According to r2SCAN+rVV10 shifted to the HSE06 gap, Fe2RbTe3 (Cmcm) has a long-wavelength limit of the optical refractive index n_∞ of 2.95, an ε_∞ of 8.71, a refractive index at 589 nm of 3.58, a birefringence in the long-wavelength limit of 0.294, a 589 nm birefringence of 0.460 and an energy at which direct absorption first reaches 1 per micrometre of 1.51 eV. According to r2SCAN+U shifted to the HSE06 gap, AgCaF6Fe (P42nm) has a long-wavelength limit of the optical refractive index n_∞ of 1.55, an ε_∞ of 2.41, a refractive index at 589 nm of 1.58, a birefringence in the long-wavelength limit of 0.012, a 589 nm birefringence of 0.008 and an Abbe no. of 22. At the r2SCAN shifted to the HSE06 gap level, Ca3F2Sn (Cmcm) shows a long-wavelength limit of the optical refractive index n_∞ of 3.07, an ε_∞ of 9.43, a refractive index at 589 nm of 5.02, a birefringence in the long-wavelength limit of 0.469, a 589 nm birefringence of 2.132 and an energy at which direct absorption first reaches 1 per micrometre of 1.74 eV. According to r2SCAN+U shifted to the HSE06 gap, MnO8P2Pb (C2/m) has a long-wavelength limit of the optical refractive index n_∞ of 2.03, an ε_∞ of 4.11, a refractive index at 589 nm of 2.12, a birefringence in the long-wavelength limit of 0.097, a 589 nm birefringence of 0.139 and an Abbe no. of 13. At the r2SCAN+rVV10 shifted to the HSE06 gap level, antimony trifluoride (Imm2) shows a long-wavelength limit of the optical refractive index n_∞ of 1.69, an ε_∞ of 2.84, a refractive index at 589 nm of 1.71, a birefringence in the long-wavelength limit of 0.108, a 589 nm birefringence of 0.118 and an Abbe no. of 40. As measured, SbF3 (Ama2) has a refractive index of 1.667 (at 589 nm, greatest principal value). At the r2SCAN shifted to the HSE06 gap level, IInNiO6 (P42nm) shows a long-wavelength limit of the optical refractive index n_∞ of 2.03, an ε_∞ of 4.11, a refractive index at 589 nm of 2.09, a birefringence in the long-wavelength limit of 0.072, a 589 nm birefringence of 0.066 and an energy at which direct absorption first reaches 1 per micrometre of 3.38 eV. According to r2SCAN+rVV10 shifted to the HSE06 gap, CdCrCs2S4 (Fddd) has a long-wavelength limit of the optical refractive index n_∞ of 2.11, an ε_∞ of 4.45, a refractive index at 589 nm of 2.30, a birefringence in the long-wavelength limit of 0.115, a 589 nm birefringence of 0.093 and an energy at which direct absorption first reaches 1 per micrometre of 2.38 eV. According to r2SCAN+rVV10 shifted to the HSE06 gap, AsGeKSe3 (P21/m) has a long-wavelength limit of the optical refractive index n_∞ of 3.49, an ε_∞ of 12.2, a refractive index at 589 nm of 3.80, a birefringence in the long-wavelength limit of 1.085, a 589 nm birefringence of 1.087 and an energy at which direct absorption first reaches 1 per micrometre of 1.25 eV. At the r2SCAN shifted to the HSE06 gap level, Cr2Se4Zn (Fd-3m) shows a long-wavelength limit of the optical refractive index n_∞ of 3.00, an ε_∞ of 9.00, a refractive index at 589 nm of 3.69, an energy at which direct absorption first reaches 1 per micrometre of 1.96 eV, a calculated absorption onset energy minus bandgap of 0.78 eV and an energy at which direct absorption first reaches 10 per micrometre of 2.28 eV. When Cr2Se4Zn (Fd-3m) is measured, the electronic permittivity is 8 (cubic normal spinel, single crystal, 295 K, Lorentz fit of infrared reflectivity up to 5000 cm-1). According to r2SCAN+rVV10 shifted to the HSE06 gap, C4H10N16O8 (P-1) has a long-wavelength limit of the optical refractive index n_∞ of 1.80, an ε_∞ of 3.24, a refractive index at 589 nm of 1.85, a birefringence in the long-wavelength limit of 0.398, a 589 nm birefringence of 0.461 and an Abbe no. of 19. According to r2SCAN shifted to the HSE06 gap, K2AlF5·H2O (Cmcm) has a long-wavelength limit of the optical refractive index n_∞ of 1.40, an ε_∞ of 1.95, a refractive index at 589 nm of 1.40, a birefringence in the long-wavelength limit of 0.012, a 589 nm birefringence of 0.012 and an Abbe no. of 120. At the r2SCAN+rVV10 shifted to the HSE06 gap level, PuRb2ScSe4 (P2/m) shows a long-wavelength limit of the optical refractive index n_∞ of 2.36, an ε_∞ of 5.59, a refractive index at 589 nm of 2.66, a birefringence in the long-wavelength limit of 0.237, a 589 nm birefringence of 0.542 and an energy at which direct absorption first reaches 1 per micrometre of 1.97 eV. According to r2SCAN+rVV10 shifted to the HSE06 gap, As2F12Ra (P1) has a long-wavelength limit of the optical refractive index n_∞ of 1.44, an ε_∞ of 2.08, a refractive index at 589 nm of 1.45, a birefringence in the long-wavelength limit of 0.006, a 589 nm birefringence of 0.006 and an Abbe no. of 100. According to r2SCAN shifted to the HSE06 gap, monoclinic technetium dioxide has a long-wavelength limit of the optical refractive index n_∞ of 3.23, an ε_∞ of 10.5, a refractive index at 589 nm of 3.92, a birefringence in the long-wavelength limit of 0.249, a 589 nm birefringence of 0.336 and an energy at which direct absorption first reaches 1 per micrometre of 1.83 eV. At the r2SCAN+rVV10 shifted to the HSE06 gap level, tin(II) bromide iodide (P3m1) shows a long-wavelength limit of the optical refractive index n_∞ of 2.49, an ε_∞ of 6.19, a refractive index at 589 nm of 2.71, a birefringence in the long-wavelength limit of 0.082, a 589 nm birefringence of 0.105 and an energy at which direct absorption first reaches 1 per micrometre of 2.81 eV. According to r2SCAN+rVV10 shifted to the HSE06 gap, Li4Sm3TbTe8 (R-3m) has a long-wavelength limit of the optical refractive index n_∞ of 2.80, an ε_∞ of 7.87, a refractive index at 589 nm of 3.27, a birefringence in the long-wavelength limit of 0.130, a 589 nm birefringence of 0.266 and an energy at which direct absorption first reaches 1 per micrometre of 2.64 eV.